Calculated properties

Task: estimate the DFT-HSE06 result for BaAu2S2 (I41/amd).
Answer: calculated band-gap energy 2.46 eV
In experiments on it, the optical gap is 2.49 eV (at an unstated temperature).

Task: estimate the AMSET without the carriers' screening of phonons (r2SCAN's bands fitted to HSE06's, with spin-orbit coupling) result for ZnMg2Te3 (No. 9).
Answer: μn at 300 K from AMSET 292 cm² V⁻¹ s⁻¹, maximum n-type power factor at 300 K (AMSET) 2.8 μW/(cm K²), AMSET-predicted Seebeck coefficient α at 300 K for 10¹⁹ cm⁻³ electron doping -110 μV K⁻¹, zT_max (n-type, 300 K, assumed κ_lat) 0.08, AMSET electron mobility along the second-best axis at 300 K 291 cm² V⁻¹ s⁻¹ and electron POP scattering rate at 300 K (undoped crystal) 32.9 per ps

Q: What does DFT-r2SCAN give for SnCoDy (No. 62)?
A: The formation energy from the elements is -0.51 eV atom⁻¹.

Q: What does r2SCAN+rVV10 give for As2Te2Se (R-3m)?
A: The shear modulus G is 23 GPa and the Young's modulus is 57 GPa.

Task: estimate the DFT-HSE06 result for Ba6Ga2O10 (No. 87).
Answer: calculated min. direct gap 4.30 eV and calculated band gap including spin-orbit coupling 4.19 eV

Q: What does DFT-r2SCAN give for L21 SnFeCo2?
A: The shear modulus G is 85 GPa and the Young's modulus is 221 GPa.

Task: estimate the DFT-r2SCAN result for In4NiCa(112) surface (No. 63) (spin-unpolarized).
Answer: surface formation energy 0.77 J m⁻²

Task: estimate the DFT-r2SCAN result for Ta2Te4O13 (No. 7).
Answer: shear modulus G 32 GPa and Young's modulus 81 GPa